Computed values

Lu3YB4 [No. 187]; r²SCAN; density ρ: 8.72 g/cm3; energy relative to competing phases: 50 meV per atom; E_coh per atom: 5.76 eV atom⁻¹; density of states at the Fermi level: 0.38 per eV per atom
α-calcium pentafluoroaluminate [No. 15]; r²SCAN; V/N: 13 Å^3/atom [experiment: volume 13.09 Å³/atom (diffraction)]
Y2O2(O2) [No. 12]; HSE; energy relative to competing phases: 27 meV per atom
ThNiGe [No. 216], temperature: 300; r²SCAN; r2SCAN-BTE phonon thermal conductivity at 300 K, maximised over all directions: 2.66 W m⁻¹ K⁻¹; 300 K lattice thermal conductivity (LTC) in the lowest-κ direction from r2SCAN Boltzmann transport calculations: 2.66 W m⁻¹ K⁻¹; ratio of maximum to minimum directional lattice thermal conductivity at 300 K from the Boltzmann transport equation with the r2SCAN functional: 1.00; average LTC at 300 K excluding isotope scattering, from r2SCAN Boltzmann transport calculations: 2.72 W m⁻¹ K⁻¹; mean relative phonon linewidth at 300 K (BTE, r2SCAN): 2.9 %; Λ_50 at 300 K (phonon BTE, r2SCAN): 24.1 nm
cobalt digermanide (CoGe2) [No. 64]; r²SCAN; density ρ: 8.00 g/cm3; energy relative to competing phases: 60 meV per atom; E_coh per atom: 4.17 eV atom⁻¹; density of states at the Fermi level: 0.33 per eV per atom [experiment: CoGe2 (face-centered orthorhombic): density 7.5 g/cm³]
LiScNi2Sb2 [P-4m2]; r2SCAN+rVV10; ΔH_f: -0.6 eV atom⁻¹
dithallium tritelluride (Tl2Te3) [No. 15]; HSE; calculated bandgap energy: 1.1 eV [experiment: band gap 0.7 eV (single crystal, conductivity and Hall effect)]
LiNbSi2O7·3H2O [P1]; r²SCAN; density ρ: 2.77 g/cm3; E_coh per atom: 5.02 eV atom⁻¹
monoclinic yttrium oxyhydroxide; r2SCAN+D4; density ρ: 4.62 g/cm3; energy relative to competing phases: -26 meV per atom
inverse spinel magnesium orthostannate [No. 74]; r²SCAN; optical permittivity ε_opt: 3.24; lowest optical phonon frequency at Γ: 123 1/cm; wavenumber of the highest vibrational mode at the Brillouin zone center with TO–LO splitting: 724 1/cm
K2PtAs2 [Cmcm]; HSE; calculated bandgap energy: 1.6 eV
NaCdP [P63/mmc]; r²SCAN; optical permittivity ε_opt: 9.85; min. optical phonon freq.: -40 1/cm; wavenumber of the highest vibrational mode at the Brillouin zone center with TO–LO splitting: 330 1/cm
ThSbTe [P4/nmm]; GGA-PBE; density ρ: 8.84 g/cm3; energy relative to competing phases: -47 meV per atom; E_coh per atom: 4.84 eV atom⁻¹; density of states at the Fermi level: 0.51 per eV per atom
AgCdAl8 [No. 160]; r2SCAN with the coupling to phonons; γ (r2SCAN): 10.52 mJ/(mol K²)
L12 hafnium trialuminide; PBEsol, quasi-harmonic to first order; average linear thermal expansion coefficient from 300 to 1000 K calculated with PBEsol: 12.6 ppm/K; direction-averaged linear CTE at 300 K from PBEsol: 11.7 ppm/K; average Grüneisen parameter at 300 K (PBEsol): 1.67
Th4C3N [Pm-3m]; r²SCAN; ΔH_f: -0.8 eV atom⁻¹
ThFeAsN [No. 129]; r²SCAN; electron effective mass m*: 0.72 m0
NbS2Cl2 [No. 12], temperature: 300; Boltzmann equation in PET-MAD, on a structure that the potential relaxed and DFT didn't; isotropic average of the lattice thermal conductivity κ_l at 300 K from MLP-based BTE calculations: 5.39 W m⁻¹ K⁻¹; phonon thermal conductivity in the direction of highest conductivity at 300 K from Boltzmann transport calculations with an ML potential: 9.77 W m⁻¹ K⁻¹; phonon thermal conductivity κ_ph in the direction where it is lowest, from the Boltzmann equation with an ML potential at 300 K: 0.24 W m⁻¹ K⁻¹; κ_L,max/κ_L,min at 300 K (MLIP, BTE): 41.36; MLIP-BTE average κ_lat at 300 K with no isotope scattering: 5.43 W m⁻¹ K⁻¹; mean frequency-normalised phonon linewidth at 300 K from MLIP-based Boltzmann transport: 1.4 %
ilmenite NaSbO3 [R-3]; r²SCAN; V/N: 13 Å^3/atom [experiment: volume 12.92 Å³/atom (diffraction)]
Rb2Ti3O7 [No. 166]; GGA-PBEsol; V/N: 17 Å^3/atom
Y2Rh3Si [No. 194]; r2SCAN+rVV10; ΔH_f: -1.0 eV atom⁻¹
BaIn2Sb2 [P63/mmc]; r2SCAN+rVV10; plasmonic figure of merit −ε′/ε″ at 633 nm: 0.00; R(633 nm): 45 %; daylight transmittance at a film thickness of 10 nm: 24 %; reflectance difference between polarizations at 633 nm: 6 points
MnGeTe2 [No. 6]; HSE; calculated minimum direct band gap: 0.48 eV
InSn3Te4 [No. 221]; GGA-PBE; calculated bandgap energy: 0.0 eV
Rb2MgH2F2 [No. 139]; r²SCAN; maximum n⁷p²/(ρv) for Brillouin scattering: 50.2 10⁻⁹ m² s/kg; orientation-averaged dn/dp: 7.55 10⁻³ per GPa; maximum stress-optic constant C: 6.57 per TPa; maximum acousto-optical figure of merit n⁶p²/(ρv³) for longitudinal sound waves: 2.41 10⁻¹⁵ s³/kg
PbBi2Po2S2 [R-3m]; HSE; calculated bandgap energy: 0.5 eV
BaIn2Po4 [No. 82]; r2SCAN+rVV10; V/N: 41 Å^3/atom
CoCuAl2 [No. 225]; r2SCAN, from the Fermi surface; average unscreened plasma frequency: 4.41 eV
Rb2K(TeO3)F [No. 8]; LDA; density ρ: 4.29 g/cm3
KCu7Se8 [No. 119]; r²SCAN; magnetic moment: 0.0 μB per atom
CsLuS2 [R-3m]; r2SCAN, of the electrons alone, at long wavelengths; optical refractive index: 2.168; birefringence: 0.129
ScAlSn [Cmcm]; r²SCAN; ΔH_f: -0.4 eV atom⁻¹